At the DFT (PBEsol) level, wurtzite GaAs (remark: without LO-TO splitting) shows a top optical phonon of 264 cm-1. As measured, GaAs (P63mc) has a highest zone-centre phonon of 267 cm⁻¹ (nanostructure, Raman scattering at room temperature).
According to HSE12, CdMgS2 (space group R3m, no. 160) (under 3 GPa) has a computed band gap of 3.43 eV.
At the DFT (PBEsol) level, InMoHfN (space group P-3m1, no. 164) shows an energy of formation of -0.64 eV/atom.
At the DFT (PBEsol) level, Ta2SrO6 (space group P-31m, no. 162) shows a static permittivity of 17.7. As measured, Ta2SrO6 (phase not stated) has a static permittivity of 110.
At the DFT (PBEsol) level, Fe2V (space group I4/mmm, no. 139) (remark: doubtful) shows an energy of formation of -0.14 eV/atom.
At the r2SCAN-L level, Al4Pt3Co (space group R3, no. 146) (under 6 GPa) shows a density of states within about 0.2 eV of the Fermi level of 0.592 states/eV per atom.
According to r2SCAN+D3(BJ), Bi2SSe2 (space group R-3m, no. 166) has an energy of formation of -0.47 eV/atom.
According to DD-r2SCANH, VAg2PO6 (space group C2/m, no. 12) ((010) plane strained biaxially by +2%, remaining dimensions unchanged) has a computed smallest direct gap of 4.133 eV.
According to r2SCAN meta-GGA, Sr2CdMoO6 (space group I4/m) (remark: doubtful) has a hole mass (harmonic mean over directions) of 4.230 m_e.
According to HLE16, alpha-Ga2O3 (space group R-3c) (-3.6% biaxial strain in the (10-10) plane) has a mean electronic relative permittivity of 3.596 and a long-wavelength refractive index (mean over directions) of 1.896. Measurements on Ga2O3 (R-3c) find a refractive index of 2.01 (film, 269 nm, at 633 nm, spectroscopic ellipsometry). Measurements on unstrained Ga2O3 (α, corundum, R-3c) find an electronic permittivity of 3.69.
According to DSH, double perovskite Ba2YSbO6 (space group Fm-3m) has a computed band gap of 7.07 eV.
At the HSE06 hybrid DFT level, Nb3ZrC3 (space group R3m, no. 160) (under 3 GPa) (remark: doubtful: the average over energy may be far from the value at the Fermi level itself, and can even change the other way) shows a density of states within about 0.2 eV of the Fermi level of 0.570 states/eV per atom.
According to r2SCAN+rVV10, Cr4NbTaC4N2 (space group Imm2, no. 44) (remark: doubtful: it includes the strain energy of another functional's geometry) has an energy of formation of -0.29 eV/atom.
At the MACE-MPA-0 (machine-learned potential) level, Sc3Ir2Ni (space group Cmmm) shows a shear modulus (Hill average) of 56.28 GPa, a Young's modulus (Hill average) of 149.4 GPa, a Poisson's ratio (Hill average) of 0.327, a longitudinal speed of sound in a polycrystal of 4.765 km/s, a transverse speed of sound in a polycrystal of 2.416 km/s and an elastic Debye temperature of 316.1 K.
According to DFT (PBEsol), CdB2O4 (space group Cccm, no. 66) has a mean electron mass of 0.49 m_e.
At the r2SCAN meta-GGA level, AuSr2Ge (space group Amm2, no. 38) (keeping the Sr2IrGe lattice) shows a phonon-limited resistivity at 300 K of 57.2 μΩ cm.